Computed values

Formula, Space group, observed, Functional, Result
C₃TaTiW, P6̄, -, HISS, density of states within about 0.2 eV of the Fermi level 0.733 states/eV per atom; shear modulus (Hill average) 140.8 GPa; Young's modulus (Hill average) 368.4 GPa; elastic constant C11 528.4 GPa; elastic constant C12 237.8 GPa; elastic constant C13 130.3 GPa
CoNiSe₆Y₂, R3̄, -, TM, calculated band gap 0.0 eV
SbTiV₂, Ama2, -, PBEsol, volume 15 Å³/atom
BaIn2Te2Se2, C2, -, LDA, energy of formation -0.9 eV/atom
Sn5Ge2Pb3, Imm2, -, MACE-MPA-0 (machine-learned potential), volume 35 Å³/atom
Mg2CdTeSe2, P21, -, PET-OMAD-S (machine-learned potential), volume 29 Å³/atom
Mg₃STe₄Zn₂, Cm, -, PET-MAD-S 1.6 (machine-learned potential), energy of formation -1.0 eV/atom
NbS₄W, C2/m, -, HSE06, density of states within about 0.2 eV of the Fermi level 0.417 states/eV per atom
CdInLaY, F4̄3m, -, MACE-MPA-0 (machine-learned potential), lowest optical phonon at the zone centre (negative if imaginary) 71.79 cm⁻¹
Al₅Co₄Pt, P4/mmm, -, MACE-MPA-0 (machine-learned potential), elastic constant C44 117.2 GPa; Poisson's ratio (Hill average) 0.302; longitudinal speed of sound in a polycrystal 6.324 km/s; transverse speed of sound in a polycrystal 3.366 km/s; elastic Debye temperature 486.7 K
Ag2CdGeS2Se2, Fmm2, -, SevenNet-l3i5 (machine-learned potential), energy of formation -0.3 eV/atom
BaS₃Ti, Cmmm, "BaS3Ti (quasi-1D hexagonal, P63cm): band gap 0.28 eV (optical absorption)", HSE06, calculated band gap 0.6 eV